Calculated properties

* Hf₃C₂ in P6₃/mmc, under 1.5 GPa: LDA (VWN) calculated band gap 0.00 eV
* LiSbS2 in R-3m, on the lattice of LiSbSe2: DFT-PBEsol (remark: without LO-TO splitting) highest Γ-point phonon frequency 248 cm⁻¹
* RuCo₂NiSi₈ in R3m: MACE-MPA-0 (machine-learned potential) (remark: without LO-TO splitting) highest Γ-point phonon frequency 350 cm⁻¹
* ordered Cd₀.₂₅Hg₀.₇₅Se in P4̄3m, -1.5% (001) biaxial strain: Stillinger-Weber (force field) E_strain 2.833 meV per atom, half-trace of the in-plane stress tensor (compression negative) -1.091 GPa
* InWO₂ in R3̄m: DFT (LDA) (remark: doubtful: it includes the strain energy of another functional's geometry) formation energy from the elements -1.42 eV atom⁻¹
* SrCeAlO4 in I4mm: DFT-PBE net magnetic moment μ 0.14 Bohr magnetons per atom
* PbGe in F-43m: PET-OMat-S (machine-learned potential) mean atomic volume 33.5 Å³ per atom
* Li₂C₃ in C2/m: DFT-PBE formation energy from the elements 0.23 eV atom⁻¹
* w-boron nitride: revPBE mean atomic volume 6.0 Å³ per atom; vs measured: BN (F-43m): volume = 5.91 Å³/atom (diffraction)
* TiAl₂NbCo₈ in P3m1: DFT-PBE (remark: doubtful: it includes the strain energy of another functional's geometry) formation energy from the elements -0.27 eV atom⁻¹
* Hg₃S₂Se in Cm: revPBE total energy with respect to the Imm2-ordered phase 1.861 meV per atom
* ZrVS₂Se₂ in Pm, uniaxial strain ε = +1% along [001]: PBE+D3(BJ) lattice constant a 5.745 Å, length of lattice vector b 3.470 Å, lattice constant c 6.091 Å, theoretical density 4.981 g/cc, mean NN distance 2.460 Å, smallest first-neighbour distance of selenium 2.535 Å
* cobalt monosilicide in F4̄3m: GFN1-xTB (tight binding) structural energy difference relative to the P213 form 492.7 meV per atom
* In2CTe in R-3m, at 0.5 GPa: DFT-PBE lattice constant a 3.684 Å, lattice constant c 21.22 Å, theoretical density 7.372 g/cc, mean NN distance 2.623 Å, smallest first-neighbour distance of indium 2.446 Å, longest In–X distance (X = first-shell neighbor) 2.446 Å
* cubic nickel(II) chromite: hybrid DFT (HSE06) net magnetic moment μ 0.57 Bohr magnetons per atom; vs measured: saturation moment per atom = 0.0471 μB (spinel)
* Rb4Fe2O5 in C2/c: DFT (r2SCAN) net magnetic moment μ 0.00 Bohr magnetons per atom
* YLiSi in P6̄2m: DFT-PBE mean atomic volume 20.1 Å³ per atom
* LaCuGa₃ in I4̄m2: DFT (LDA) mean atomic volume 18.0 Å³ per atom; vs measured: LaCuGa3 (I4mm): volume = 19.17 Å³/atom (293 K, diffraction)
* GeBi₂Se₂Te₂ in I4̄m2: DFT (r2SCAN) theoretical density 6.875 g/cc, mean NN distance 2.959 Å, lattice constant a 6.002 Å, lattice constant c 12.12 Å, average nearest-neighbor distance at the 6-coordinate Bi site 3.014 Å
* lithium metatantalate in P4/mbm: DFT-PBEsol theoretical density 6.984 g/cc, mean NN distance 2.045 Å, lattice constant a 5.359 Å, lattice constant c 3.906 Å, d_min(Ta–any atom) 1.953 Å; vs measured: LiTaO3 (trigonal (3m), R3c): density = 7.46 g/cm³ (single crystal)
* ordered Mg₀.₅Zn₀.₅O in P3m1: DFT (LDA) calculated band gap 1.46 eV; vs measured: Mg0.5Zn0.5O (alloy, P63mc): band gap = 4.5 eV (film)
* CdZnSiTe4 in Aem2: DFT (LDA) (remark: doubtful: it includes the strain energy of another functional's geometry) total energy with respect to the I4̄-ordered phase 1.433 meV per atom
* ordered Ba₀.₅Sr₀.₅CaSn in Pmn2₁: PET-OMAD-S (machine-learned potential) incompressibility 28 GPa
* GeCd₃Zn₂O₆ in P3m1: MACE-MPA-0 (machine-learned potential) formation energy from the elements -1.24 eV atom⁻¹